Crystal; Symmetry; System; Functional; Remark; Result; experimental value
ordered NiZnSb0.5As0.5; P4mm; -1.5% uniaxial strain along [001]; optB88-vdW; -; calculated band gap 0.0 eV; -
SnZnTe2; R-3m; at 1 GPa; PW91; -; "density of states within about 0.2 eV of the Fermi level 0.320 states/eV per atom; mean Fermi velocity 7.980 10⁵ m/s"; -
ordered ZnS0.2Se0.8; R3m; -; PBEsol; -; calculated smallest direct gap 1.267 eV; ZnS0.2Se0.8 (P63mc): band gap 2.84 eV (nanostructure, UV-vis absorption edge)
cubic perovskite LaCuO3; -; started as P4/mmm; WC; doubtful: it includes the strain energy of another functional's geometry; energy of formation -2.1 eV per atom; -
HfSiO4; I-4m2; -; PBEsol; -; energy of formation -3.1 eV per atom; HfSiO4 (I41/amd): formation enthalpy -2050 kJ/mol (powder, 298 K, drop solution calorimetry)
TaCrP8; C2; +2% biaxial strain in the (001) plane; RPBE; -; density of states within about 0.2 eV of the Fermi level 0.263 states/eV per atom; -
MoTe2; -; sheet; HSE06@PBE; -; calculated smallest direct gap 1.696 eV; -
TiAlNb5Ru7; Amm2; -; r2SCAN; -; energy of formation -0.4 eV per atom; -
ordered Al0.25In0.75Sb0.25As0.75; R3m; -; MS2; -; calculated smallest direct gap 0.316 eV; -
ordered Ta0.5Nb0.5C; Cm; -1.5% uniaxial strain along [100]; PBE; -; volume 11 Å³ per atom; -
ordered Sn0.4Ge0.6; Cm; -; PET-MAD-S 1.6 (machine-learned potential); -; elastic Debye temperature 248.5 K; -
BiCuSeO; P4/nmm; at 4 GPa; PBE; -; change in volume -4.628 %; -